Crystal & Space group & System & Theory & Remark & Volume [Å^3/atom] & measured \\
\hline
rhombohedral Co₅In₂Ni & R3m, rhombohedral & -1% biaxial strain in the (10-10) plane & PET-OMat-S (machine-learned potential) & - & 14 & - \\
monoclinic C₂Sc₃Y₃ & C2/m, monoclinic & C2/m order with 61% unlike pairs & r2SCAN meta-GGA & - & 23 & - \\
cubic Pd₃Zn & Fm3̄m, cubic & - & MS2 & - & 14 & - \\
orthorhombic CdMg₃O₄ & Pmm2, orthorhombic & - & r2SCAN meta-GGA & - & 13 & - \\
HfTiO4 & P212121 & - & SevenNet-0 (machine-learned potential) & - & 12 & - \\
tetragonal Pd₅Sn₂ & P4/mmm, tetragonal & - & DFT (PBEsol) & - & 17 & - \\
orthorhombic RhV & Pmma, orthorhombic & - & PET-OMAD-S (machine-learned potential) & - & 13 & RhV (P4/mmm): volume = 13.58 Å³/atom (diffraction) \\
orthorhombic Au₆Cu₅ & Immm, orthorhombic & - & DFT (PBEsol) & - & 15 & - \\
monoclinic Al₅NiTiW & P2, monoclinic & +3% uniaxial strain along [010] & BEEF-vdW & - & 15 & - \\
2H-S₂Ta & P6₃/mmc, hexagonal & - & HSE06+D3(BJ) & - & 18 & volume = 19.18 Å³/atom (diffraction) \\
CaLaPt2Si4 & Amm2 & - & r2SCAN+rVV10 & - & 19 & - \\
trigonal Ga₂Mg₂S₅ & P3̄m1, trigonal & -1% biaxial strain in the (0001) plane & BEEF-vdW & - & 21 & - \\
orthorhombic Ge₄Hf₂TiZr₃ & Amm2, orthorhombic & - & HSE06 hybrid DFT & - & 19 & - \\
triclinic F₅O₂Pd & P1, triclinic & at 0.5 GPa & rev-vdW-DF2 & - & 12 & - \\
C10H14FeN4O12 & P-1 & at 8 GPa & r2SCAN+rVV10 & doubtful: two programs disagree under rVV10 & 7 & C10H14FeN4O12 (P-1) at ambient pressure: volume = 9.23 Å³/atom (292 K, diffraction) \\
orthorhombic GeNi₂Si & Pmc2₁, orthorhombic & - & WC & - & 13 & - \\
AgZn5 & Cmmm & -2.25% uniaxial strain along [010] & r2SCAN+rVV10 & - & 14 & - \\
tetragonal MgNa₂Se₄Sn & I4̄, tetragonal & - & DFT (PBEsol) & - & 29 & - \\
TiCo & Pm-3m & -2% biaxial strain in the (110) plane & MACE-MPA-0 (machine-learned potential) & - & 13 & - \\
triclinic C₁₄H₄S₁₂ & P1̄, triclinic & at 6 GPa & r2SCAN+D3(BJ) & doubtful: the cell isn't fully relaxed & 12 & C14H4S12 (P-1) at ambient pressure: volume = 15.67 Å³/atom (292 K, diffraction) \\
Rh & Im-3m & - & r2SCAN meta-GGA & - & 14 & Rh (Fm-3m): volume = 13.75 Å³/atom (diffraction) \\
H4Hg2N2BrCl & Pmm2 & -2.4% biaxial strain in the (001) plane & r2SCAN meta-GGA & - & 16 & - \\
cubic CoMn₂Pb & F4̄3m, cubic & - & r2SCAN meta-GGA & - & 16 & - \\
monoclinic CdCu₂S₃SiTe & Cm, monoclinic & - & HSE06 hybrid DFT & - & 21 & - \\